Computed values

Within DFT (PBEsol), Ge₅SnSiC₅ in Pm (+0.5% uniaxial strain along [010]) is found to have a longest distance from C to its first shell of neighbours of 2.098 Å and a mean transverse strain of -0.074 %. D03 Fe₃Ge was studied in PW91, where its mean Fermi velocity equals 2.784 10⁵ m/s, its spin polarisation near the Fermi level equals -17.75 % and its largest spin moment on one atom equals 2.548 μB. Experimentally, Fe3Ge (Pm-3m) has an ordered moment of 2.2 μB (for Fe, by magnetisation measurements). Within rSCAN, CdPb₃S₄ in Pmmm is found to have an electron effective mass of 0.30 m_e. CdGe₂Br₆ in P3̄m1 was studied in vdW-DF, where its volume equals 31.7 Å³/atom. SbAlO3 in P4mm (at 0.5 GPa) was studied in rev-vdW-DF2, where its change in volume equals -0.469 %. AlBN2 in P3m1 was studied in rev-vdW-DF2, where its volume equals 7.8 Å³/atom. ordered Hf₀.₇₅Zr₀.₂₅O₂ in Pmm2 was studied in DFT-LDA, where its formation energy equals -3.95 eV/atom. Ni₉Cr₃O₁₆ in P4̄m2 was studied in PBE+U, where its largest spin moment on one atom equals 2.040 μB. ordered W₀.₅Mo₀.₅Se₀.₂₅Te₁.₇₅ in P3m1 was studied in GLLB-SC, where its electron effective mass equals 0.58 m_e. cubic perovskite lead metastannate was studied in DFT (PBE) (remark: doubtful), where its hole mass (harmonic mean over directions) equals 1.649 m_e. Nb₃Li₂S₆Te in Amm2 was studied in DFT (PBEsol), where its formation energy equals -1.18 eV/atom. WV₃O₈ in P2/m was studied in DFT (PBE), where its density of states within about 0.4 eV of the Fermi level equals 0.434 states/eV per atom, its spin polarisation near the Fermi level equals 79.65 % and its largest spin moment on one atom equals 1.599 μB. TaSiAs in P4/nmm (+0.5% biaxial strain in the (001) plane) was studied in DFT-LDA, where its density of states within about 0.2 eV of the Fermi level equals 0.262 states/eV per atom. ordered Ge₀.₂₅Si₀.₇₅ in C2/m (at 4 GPa) was studied in DFT-LDA, where its volume equals 19.3 Å³/atom. Within PET-OMAD-S (machine-learned potential), a sheet of NbSSe (+1.5% biaxial strain in its plane) is found to have an energy relative to the unstrained cell of 4.750 meV/atom and a mean in-plane stress, positive in tension of 1.525 N/m. ZnCd₂SSe₂ in Cm (-2% biaxial strain in the (100) plane) was studied in revTPSS, where its calculated smallest direct gap equals 0.926 eV.